Calculations on a sheet of Tl3As5O9 (P31m) (1 layer) with rev-vdW-DF2 yield an avg. NN distance rNN of 1.924 Å, a z_max − z_min of the atomic positions of 3.137 Å and a unit cell dimension a of 8.247 Å.

Calculations on a neutral N-site vacancy (site 2 of 4) in Sc₄AlInN₆ (Cmmm) (24-atom cell) with WC yield a computed HOMO-LUMO gap of 0.000 eV.

With DFT-PBEsol, we obtain for Pt2Sn3 (P63/mmc) a formation enthalpy of -0.54 eV per atom.

With DFT-r2SCAN, we obtain for SnZnSi₂O₆(001) surface (C2/c) (5.1 Å film) an ionization energy of 7.06 eV.

Calculations on a neutral Si-site vacancy (site 2 of 2) in ordered Ge₀.₅Si₂.₅N₄ (I4̄) (28-atom cell) with DFT-PBE yield a total spin magnetic moment of the cell of 4 μ_B and a largest atomic spin magnetic moment of 0.408 μ_B.

Calculations on HfGe₂Si₃N₈ (Pm) with PET-MAD-S 1.6 (machine-learned potential) yield a formation enthalpy of -0.89 eV per atom.

With SevenNet-l3i5 (machine-learned potential), we obtain for a neutral Ga vacancy in Ti4GaAlC2 (P-6m2) (32-atom cell, from the pure elements) an E_form of 2.35 eV.

With SevenNet-0 (machine-learned potential), we obtain for MgScGaO₄ (R3m) (remark: without LO-TO splitting) a top zone-centre optical mode of 642 cm^-1.

Calculations on Na₂Be₂O₃(001) surface (P2₁/c) (9.8 Å film) with DFT-PBEsol yield an E_surf of 0.85 J/m^2.

Calculations on CoNiB(010) surface (Ima2) (9.8 Å film) with DFT-r2SCAN yield a net magnetization of 0.51 μB per atom.

With DFT-r2SCAN, we obtain for B1 hafnium mononitride(001) surface (11.3 Å film) (remark: doubtful: it includes the strain energy of another functional's geometry) an E_surf of 1.69 J/m^2.

With DFT-PBEsol, we obtain for tungsten mononitride(101̄0) surface (P6₃mc) (7.5 Å film) a density of states N(E) averaged over approximately EF ± 0.4 eV of 0.576 states/eV per atom.

With DFT-PBE, we obtain for B2 cobalt aluminide(110) surface (Pm3̄m) (10.1 Å film) a workfunction of 4.86 eV.

With PW91, we obtain for WC-type chromium monocarbide (remark: doubtful: it includes the strain energy of another functional's geometry) a formation enthalpy of -0.06 eV per atom.

Experiment gives SrTe (Fm-3m) a smallest direct gap of 3.6 eV (optical spectroscopy). Calculations on rock-salt strontium telluride with WC yield a computed electronic band gap of 1.68 eV.

With DFT-PBEsol, we obtain for NiZnAs₂Te₂(110) surface (Pmn2₁) (8.2 Å film) an E_surf of 0.40 J/m^2.